DFT results

crystal & space group & system & method & remark & result & lab value \\
\hline
PtGe & F-43m & - & RPBE & - & density of states within about 0.2 eV of the Fermi energy 0.451 states/eV per atom; ⟨v$_F$⟩ 8.928 10⁵ m/s & - \\
L21 Co$_2$SnTi & - & - & DFT-LDA & doubtful: the smearing may have much effect on the result & magnetic moment 0.38 μB per atom & saturation moment per atom 0.4925 μB (L2_1 Heusler, 5 K, SQUID magnetometry) \\
BiLa$_2$MgO$_6$ & R$\bar{3}$ & P = 8 GPa & GGA-PBEsol & - & density of states within about 0.2 eV of the Fermi energy 0.435 states/eV per atom & - \\
Al$_2$LuO$_6$Y & R32 & - & WC & - & theoretical E$_{gap}$ 5.32 eV & - \\
HgPb$_2$SnTe$_4$ & I4/mmm & - & r²SCAN & doubtful & density of states within about 0.4 eV of the Fermi energy 0.238 states/eV per atom & - \\
O$_6$SbSn$_2$V & Pmm2 & in the Sn$_2$SbNbO$_6$ lattice & GGA-PBEsol & - & magnetic moment 0.06 μB per atom & - \\
ordered InGa$_{0.5}$Al$_{0.5}$S$_3$ & R3 & - & GGA-PBEsol & - & volumetric mass density 4.376 g/cm3; avg. NN distance r$_{NN}$ 2.445 angstrom; unit-cell parameter a 6.340 angstrom; c-axis lattice parameter 16.96 angstrom & - \\
CoNiO2 & R-3m & +2.4% biaxial strain in the (11-20) plane, other dimensions held & rigid-ion Morse (force field) & - & energy difference ΔE with respect to the unstrained lattice 13.20 meV per atom; ⟨σ$_∥$⟩ (tension positive) 8.857 GPa & - \\